Calculations on rhombohedral TiP2S6 (R3) with HSE06+D3 yield an average volume per atom of 22.7 Å³ per atom. As measured, TiP2S6 (Fdd2) has a volume of 24.13 Å³/atom (diffraction).